Relaxed structures from a DFT study of interstitial Cr in HfO2 (P21/c)

They can include metastable forms and reference structures, such as a clean host or a free molecule. Learned potentials proposed many of the starting structures, and made any amorphous part.

A periodic cell (CrHf24O48, charge -2, atomic moments summing to 1.7 μB), relaxed in r2SCAN with forces of up to 0.15 eV/Å left:
73
Lattice="5.9776 -5.1817 -5.2301 5.9776 5.1817 -5.2301 3.3847 0 10.4407" pbc="T T T"
O 8.429 0.838 -7.007
Hf 10.161 -0.213 -6.697
Hf 7.283 2.362 -6.302
Hf 7.264 -2.894 -6.245
O 9.006 -1.734 -6.013
O 10.863 1.266 -5.314
O 6.225 -1.258 -5.165
O 11.363 -1.206 -5.096
O 6.08 3.818 -5.058
O 8.07 1.758 -4.452
O 8.045 -3.421 -4.336
Hf 9.813 -2.343 -4.154
Hf 6.928 0.218 -3.782
Hf 6.679 -4.999 -3.662
Hf 12.018 0.246 -3.684
O 8.673 -0.805 -3.473
O 5.408 1.334 -2.8
O 5.172 -3.813 -2.659
O 10.463 1.364 -2.718
O 5.947 -1.383 -2.608
O 10.928 -1.337 -2.508
O 5.698 3.835 -2.447
O 7.578 -4.363 -1.813
O 2.682 0.917 -1.803
O 7.643 0.853 -1.831
O 12.765 0.893 -1.801
Hf 4.438 -0.196 -1.609
Hf 9.355 -0.213 -1.546
Hf 14.515 -0.214 -1.492
Hf 6.451 -2.821 -1.122
Hf 6.509 2.39 -1.12
O 8.247 -1.777 -0.869
O 3.068 -1.727 -0.87
O 8.194 3.48 -0.794
O 4.991 1.38 -0.183
O 9.973 1.252 -0.134
O 5.626 -1.302 0.009
Cr 2.622 0.018 0.035
O 10.495 -1.251 0.106
O 7.235 -3.493 0.788
O 7.214 1.721 0.788
O 12.243 1.753 0.821
Hf 3.868 -2.282 1.007
Hf 8.919 -2.373 1.066
Hf 8.896 2.807 1.09
Hf 5.922 0.195 1.454
Hf 11.113 0.212 1.518
O 2.453 -0.936 1.822
O 7.713 -0.894 1.77
O 12.816 -0.866 1.811
O 7.759 4.309 1.839
O 9.593 -3.884 2.505
O 9.542 1.329 2.475
O 4.394 1.351 2.486
O 10.017 -1.37 2.693
O 4.919 -1.304 2.707
O 10.09 3.831 2.723
O 6.729 0.869 3.365
Hf 8.449 -0.24 3.644
Hf 3.339 -0.194 3.674
Hf 5.573 -2.81 4.137
Hf 5.582 2.357 4.112
O 7.258 -1.688 4.416
O 7.257 3.458 4.413
O 4.006 1.237 5.099
O 9.108 1.22 5.064
O 8.909 -3.874 5.17
O 4.507 -1.249 5.341
O 6.297 1.686 6.003
Hf 8.048 -2.365 6.305
Hf 7.974 2.781 6.325
Hf 5.164 0.182 6.76
O 6.902 -0.847 7.023

A periodic cell (CrHf24O48, net moment 2 μB), relaxed in HSE06 with forces of up to 0.16 eV/Å left:
73
Lattice="5.9776 -5.1817 -5.2301 5.9776 5.1817 -5.2301 3.3847 0 10.4407" pbc="T T T"
O 8.441 0.836 -7.019
Hf 10.164 -0.214 -6.717
Hf 7.278 -2.814 -6.288
Hf 7.28 2.351 -6.324
O 9.019 -1.742 -6.02
O 10.857 1.255 -5.32
O 6.232 -1.256 -5.151
O 11.353 -1.236 -5.112
O 6.173 3.884 -5.101
O 8.068 1.742 -4.451
O 8.034 -3.442 -4.372
Hf 9.807 -2.353 -4.145
Hf 6.923 0.215 -3.752
Hf 12.004 0.226 -3.699
Hf 6.715 -4.989 -3.601
O 8.646 -0.837 -3.453
O 5.37 1.341 -2.771
O 5.216 -3.81 -2.664
O 10.438 1.351 -2.727
O 5.895 -1.374 -2.578
O 10.923 -1.339 -2.51
O 5.736 3.838 -2.466
O 7.594 -4.34 -1.789
O 7.621 0.848 -1.818
O 2.607 0.906 -1.813
O 12.734 0.865 -1.802
Hf 4.399 -0.199 -1.628
Hf 9.351 -0.209 -1.536
Hf 14.455 -0.214 -1.525
Hf 6.46 -2.802 -1.086
Hf 6.482 2.385 -1.096
O 3.074 -1.744 -0.875
O 8.214 -1.754 -0.838
O 8.19 3.459 -0.815
O 4.937 1.301 -0.139
O 9.983 1.256 -0.128
Cr 2.569 -0.006 0.002
O 5.48 -1.281 0.053
O 10.489 -1.256 0.099
O 7.204 -3.461 0.81
O 7.202 1.734 0.802
O 12.263 1.75 0.806
Hf 3.834 -2.356 1.041
Hf 8.921 -2.38 1.075
Hf 8.914 2.81 1.079
Hf 6.01 0.211 1.494
Hf 11.122 0.21 1.505
O 2.513 -0.915 1.817
O 7.738 -0.865 1.773
O 12.85 -0.85 1.789
O 7.752 4.319 1.807
O 9.583 -3.868 2.514
O 4.423 1.33 2.479
O 9.549 1.337 2.481
O 4.913 -1.313 2.688
O 10.035 -1.349 2.698
O 10.068 3.851 2.724
O 6.74 0.862 3.394
Hf 3.357 -0.205 3.689
Hf 8.464 -0.225 3.668
Hf 5.572 -2.802 4.124
Hf 5.578 2.369 4.123
O 7.292 -1.723 4.39
O 7.29 3.446 4.4
O 9.034 -3.906 5.141
O 4.01 1.245 5.107
O 9.116 1.236 5.083
O 4.508 -1.248 5.327
O 6.304 1.72 6.02
Hf 8.037 -2.38 6.285
Hf 8.013 2.795 6.298
Hf 5.16 0.2 6.745
O 6.902 -0.845 6.994

A periodic cell (CrHf24O48, charge -2), relaxed in HSE06 with forces of up to 0.19 eV/Å left:
73
Lattice="5.9776 -5.1817 -5.2301 5.9776 5.1817 -5.2301 3.3847 0 10.4407" pbc="T T T"
O 8.409 0.755 -6.997
Hf 10.213 -0.187 -6.745
Hf 7.308 -2.794 -6.281
Hf 7.324 2.357 -6.316
O 9.053 -1.74 -6.052
O 10.892 1.257 -5.341
O 6.215 -1.218 -5.158
O 11.378 -1.201 -5.127
O 6.184 3.909 -5.129
O 8.022 1.793 -4.439
O 7.879 -3.207 -4.252
Hf 9.774 -2.266 -4.136
Hf 6.883 0.258 -3.725
Hf 11.991 0.262 -3.71
O 8.65 -0.706 -3.458
O 5.232 -3.827 -2.701
O 5.319 1.335 -2.732
O 10.465 1.367 -2.72
O 5.866 -1.355 -2.586
O 10.924 -1.325 -2.492
O 5.746 3.829 -2.484
O 7.586 -4.398 -1.771
O 7.608 0.869 -1.796
O 12.753 0.882 -1.8
O 2.494 0.813 -1.666
Hf 4.275 -0.268 -1.505
Hf 9.344 -0.174 -1.547
Hf 14.453 -0.223 -1.526
Hf 6.482 -2.816 -1.148
Hf 6.429 2.372 -1.068
O 3.17 -1.96 -1.026
O 8.269 -1.784 -0.886
O 8.165 3.434 -0.774
O 4.856 1.328 -0.125
O 9.983 1.258 -0.111
O 5.642 -1.338 -0.001
O 10.494 -1.247 0.114
O 7.238 -3.485 0.788
Cr 3.272 0.459 0.78
O 7.16 1.717 0.815
O 12.284 1.739 0.828
Hf 3.852 -2.234 0.951
Hf 8.918 -2.379 1.07
Hf 8.867 2.792 1.094
Hf 0.834 0.199 1.549
Hf 5.915 0.157 1.492
Hf 11.13 0.205 1.522
O 7.733 -0.901 1.796
O 12.86 -0.842 1.773
O 7.729 4.311 1.825
O 2.484 -0.996 1.903
O 9.577 -3.857 2.502
O 4.353 1.333 2.485
O 9.545 1.328 2.49
O 10.04 -1.355 2.71
O 10.045 3.843 2.725
O 4.954 -1.334 2.773
O 6.715 0.866 3.417
Hf 3.349 -0.244 3.705
Hf 8.447 -0.218 3.665
Hf 5.571 -2.809 4.143
Hf 5.567 2.37 4.139
O 7.293 -1.724 4.415
O 7.278 3.448 4.415
O 9.089 -3.916 5.094
O 4.027 1.235 5.121
O 9.087 1.259 5.093
O 4.487 -1.262 5.365
O 6.29 1.746 6.074
Hf 8.057 -2.358 6.304
Hf 8.036 2.797 6.312
Hf 5.148 0.19 6.773
O 6.88 -0.835 6.99

A periodic cell (CrHf24O48, charge -2, net moment 2 μB), relaxed in DD-RSH-CAM with forces of up to 0.12 eV/Å left:
73
Lattice="5.9776 -5.1817 -5.2301 5.9776 5.1817 -5.2301 3.3847 0 10.4407" pbc="T T T"
O 8.414 0.771 -7.013
Hf 10.199 -0.191 -6.74
Hf 7.311 -2.791 -6.299
Hf 7.331 2.364 -6.312
O 9.038 -1.721 -6.021
O 10.902 1.25 -5.344
O 6.216 -1.222 -5.155
O 11.361 -1.211 -5.114
O 6.17 3.918 -5.114
O 8.03 1.776 -4.446
O 7.937 -3.26 -4.291
Hf 9.77 -2.236 -4.118
Hf 6.761 -4.977 -3.655
Hf 6.885 0.265 -3.728
Hf 11.998 0.26 -3.707
O 8.636 -0.719 -3.435
O 5.219 -3.828 -2.692
O 5.333 1.346 -2.739
O 10.477 1.371 -2.724
O 5.863 -1.364 -2.592
O 10.913 -1.292 -2.487
O 5.732 3.834 -2.471
O 7.602 -4.38 -1.806
O 2.511 0.872 -1.777
O 7.61 0.881 -1.806
O 12.766 0.899 -1.823
Hf 4.282 -0.261 -1.564
Hf 9.337 -0.166 -1.536
Hf 14.45 -0.22 -1.527
Hf 6.482 -2.808 -1.136
Hf 6.415 2.363 -1.055
O 3.144 -1.931 -0.997
O 8.26 -1.771 -0.869
O 8.141 3.454 -0.77
O 4.833 1.317 -0.105
O 9.988 1.261 -0.115
O 5.641 -1.35 0.012
O 10.483 -1.253 0.118
O 7.25 -3.505 0.765
Cr 3.294 0.38 0.765
O 7.166 1.71 0.793
O 12.298 1.712 0.806
Hf 3.874 -2.258 0.957
Hf 8.913 -2.382 1.072
Hf 8.862 2.789 1.097
Hf 5.934 0.152 1.514
Hf 11.131 0.201 1.521
O 7.728 -0.931 1.822
O 12.845 -0.864 1.794
O 7.718 4.296 1.838
O 2.477 -0.979 1.866
O 9.568 -3.855 2.498
O 9.553 1.324 2.481
O 4.402 1.395 2.535
O 10.042 -1.354 2.712
O 10.03 3.848 2.738
O 4.946 -1.323 2.818
O 6.742 0.877 3.413
Hf 3.345 -0.25 3.735
Hf 8.451 -0.218 3.67
Hf 5.577 -2.81 4.146
Hf 5.567 2.37 4.129
O 7.293 -1.719 4.428
O 7.273 3.466 4.422
O 9.106 -3.912 5.094
O 4.033 1.221 5.121
O 9.098 1.262 5.092
O 4.459 -1.274 5.377
O 6.303 1.727 6.031
Hf 8.06 -2.364 6.294
Hf 8.025 2.795 6.304
Hf 5.152 0.2 6.773
O 6.861 -0.872 6.986
